DFT results

HSE06@PBE predicts that the (100) surface plane of TaAlO4 [C2/m] (slab thickness = 5.8 Å) has a computed band gap of 6.31 eV.
mBJ gives vanadium substituting for Si (site 1 of 2) in GeSi2N4 [Cc] (1 out of 8) a net spin magnetisation per cell of 1 μ_B and a largest single-site spin moment (m_max) of 0.878 μ_B.
PBE+D3 gives Se substituting for S (site 2 of 3) in Li2CdSnS4 [Pmn21] (1 in 16) a computed largest gap near EF of 1.832 eV and a computed occupied-unoccupied gap of 1.832 eV. In experiments on undoped Li2CdSnS4 (orthorhombic, Pmn21), the band gap is 3.26 eV.
WC gives the (100) surface of FeNiB2 [Pmn21] (9.2 Å film) (remark: doubtful) an average DOS within approximately ±0.2 eV of the Fermi level of 0.418 states/eV per atom.
GGA-PBE predicts that the (010) surface plane of TlYBr4 [Cmmm] (slab thickness = 5.2 Å) has an ionisation energy of 6.30 eV.
GGA-PBEsol gives BiSbP2O8 [Pm] an average distance from P to its 4 nearest neighbors of 1.549 Å.
LAK predicts that SnMg6As [Amm2] has an average DOS within approximately ±0.4 eV of the Fermi level of 0.326 states/eV per atom.
PET-OMAD-S (machine-learned potential) gives Hf3TiC2N2 [P4mm] a shear modulus (VRH average) of 167.9 GPa, a VRH Young's modulus of 409.8 GPa, a C11 of 459.6 GPa, a C12 of 175.9 GPa, a C13 of 92.62 GPa and a C33 of 555.2 GPa.
r²SCAN predicts that the (11-20) surface of FeSe [P63/mmc] (7.4 Å film) (remark: doubtful: it includes the strain energy of another functional's geometry) has a γ_surf of 0.30 J m-2.
r²SCAN gives In3AsSb2 [I-4m2] a unit-cell edge length a of 4.539 Å, a c lattice constant of 19.18 Å, a theoretical density of 5.570 g/cc, a ⟨dNN⟩ of 2.757 Å and a minimum interatomic distance of 2.696 Å.
WC gives L10 PtFe [P4/mmm] an average DOS within approximately ±0.2 eV of the Fermi level of 0.628 states/eV per atom, an average electron speed at the Fermi level of 5.319 10⁵ m/s, a spin polarisation near the Fermi level of -39.79 % and a largest single-site spin moment (m_max) of 2.892 μ_B. Experiment gives it an ordered moment of 2.8 μB (for Fe, by neutron diffraction, on a bulk sample).
HSE predicts that a film, in (010) orientation, of SnCa2Ge (ca. 9 Å thick, in the ordered crystal's own setting, outermost Ca sites occupied by Ba) has a computed band gap of 0.00 eV.